Computed values

Compound & Space group & Case & Theory & Remark & Calculated electronic band gap [eV] & observed \\
\hline
AlInGa2Sb4 & Pm & - & revPBE+D3(BJ) & - & 0.00 & - \\
HgTe (mercuric telluride) & - & (110) slab, about 12 Å thick & HSE06@PBE & - & 0.99 & - \\
rock-salt lithium hydride & - & - & GW (G0W0@PBE) & - & 4.78 & - \\
monoclinic Cd$_2$Sn$_2$As$_3$P & C2, #5 & - & HSE & - & 0.32 & - \\
Mg2PCl & P-6m2 & (11-20) surface, 6.7 Å film & LDA & - & 1.34 & - \\
InAlAsSb & R3m & - & PBE0 & - & 1.26 & - \\
orthorhombic Hf$_3$TiSi$_2$Ge$_2$ & Fmmm, #69 & - & LDA (VWN) & - & 0.00 & - \\
AgAl5 & P2/m & (001) surface, 13.9 Å film & PBE+D3(BJ) & - & 0.00 & - \\
hexagonal Zr$_2$Ti$_3$Nb & P-6m2, #187 & - & GGA-PBEsol & - & 0.00 & - \\
LiFeP & P4/nmm & (100) surface, 3.7 Å film & r2SCAN+rVV10 & doubtful & 0.00 & - \\
SrSnP & - & (100) slab, about 9 Å thick (on the ordered crystal's own axes), with Cd for the outermost Sn & PBE+D3(BJ) & - & 0.00 & - \\
tetragonal AgAu$_{11}$In$_2$Sn$_2$ & I4/mmm, #139 & - & GGA-PBEsol & - & 0.00 & - \\
Fe3Ge2 & P-6m2 & (11-20) surface, 3.9 Å film & r²SCAN & - & 0.00 & - \\
ferroelectric LN & - & - & B3LYP & - & 5.31 & band gap = 3.9 eV \\
rhombohedral In$_5$P$_3$Sb$_2$(11-20) & R3m, #160 & 8.7 Å film & PBE0 & - & 2.20 & - \\
cubic barium tin oxide & - & - & HSE03 & - & 2.78 & band gap = 2.99 eV (cubic perovskite, single crystal, 300 K, optical absorption) \\